Calculated properties

Task: estimate the GW (G0W0@r2SCAN) result for CClN (space group Pmmn) (on the lattice of CBrN).
Answer: computed band gap 9.94 eV

Task: estimate the DFT-PBEsol result for Co2 Fe1 Sn1 (space group No. 123).
Answer: computed band gap 0.00 eV

Task: estimate the M05-2X result for Ba2ZrSnS6 (space group Pmn21).
Answer: computed band gap 4.69 eV

Q: What does HSE06+D3(BJ) give for Ge2 S2 Se1 Te1 (space group No. 6) ((100) in-plane biaxial strain of +1.5%, no out-of-plane cell relaxation)?
A: The computed band gap is 0.00 eV.

Task: estimate the TM result for ordered AlSb0.8As0.2 (space group No. 166).
Answer: computed band gap 0.00 eV

Measurements on P1 W1 (Pnma) find a band gap of 0 eV (a metal, no gap).
Task: estimate the DFT-HSE06 result for P1 W1 (space group No. 194).
Answer: computed band gap 0.00 eV

Q: What does DFT-HSE06 give for Li3AgLu4Te8 (space group P-3m1)?
A: The computed band gap is 1.60 eV.

Task: estimate the DFT-PBEsol result for C5 Ti2 W1 Zr2 (space group No. 160) (+2% [0001] uniaxial strain, lateral dimensions fixed).
Answer: computed band gap 0.00 eV

Task: estimate the BEEF-vdW result for Pd1 Sc1 Ti1 (space group No. 189).
Answer: computed band gap 0.00 eV

Task: estimate the DD-RSH-CAM result for C6H6In2F2O4 (space group No. 2) (0.5 GPa).
Answer: computed band gap 5.79 eV

Q: What does DFT-HSE06 give for a 2D slab of S1 Se1 Ti1 (+4% in-plane uniaxial strain perpendicular to the shortest lattice vector) (remark: doubtful: the step to a band edge, which was taken from another method's bands, may not hold here)?
A: The computed band gap is 0.00 eV.

Q: What does DFT-PBEsol give for Ag6 Au3 In2 (space group No. 12)?
A: The computed band gap is 0.00 eV.